We ran r2SCANh on Ba<sub>2</sub>ZrTiO<sub>6</sub> (space group Amm2) and found that its theoretical least direct gap is 4.48 eV, its density is 6.05 g/cm³ and its energy above competing phases is 3 meV/atom.
We ran r2SCAN on Li<sub>2</sub>NiF<sub>6</sub> (space group P4<sub>2</sub>/mnm) and found that its volume is 9.8 Å³/atom.
We ran HSE06 on 2H-MoSe2 (space group P63/mmc) and found that its theoretical least direct gap is 1.82 eV. Experimentally, it has a smallest direct gap of 1.54 eV (spectroscopic ellipsometry).
We ran r2SCAN on FeIr<sub>2</sub>Zn (space group Fm-3m) and found that its density is 15.60 g/cm³, its energy above competing phases is -22 meV/atom, its cohesive energy is 5.34 eV/atom and its states at Fermi level is 0.28 per eV per atom.
We ran r2SCAN+rVV10 on Zn(HSeO3)2·2H2O (space group P21/c) and found that its formation energy is -1.04 eV/atom. As measured, Zn(HSeO3)2(H2O)2 (phase not stated) has a formation enthalpy of -1775.3 kJ/mol (298 K, approximate, derived from dissolution enthalpy, acid solution calorimetry).
We ran r2SCAN+rVV10 on CrMnAs (space group P4/nmm) and found that its density is 6.38 g/cm³, its energy above competing phases is 27 meV/atom, its cohesive energy is 3.72 eV/atom and its states at Fermi level is 0.19 per eV per atom.
We ran r2SCAN+rVV10 on La(CN<sub>2</sub>)F (space group P2<sub>1</sub>/m) and found that its magnetic moment is 0.00 μB/atom.
We ran r2SCAN on SnTaS3 (space group Pma2) and found that its density is 5.70 g/cm³, its energy above competing phases is 56 meV/atom, its cohesive energy is 4.88 eV/atom and its states at Fermi level is 0.40 per eV per atom.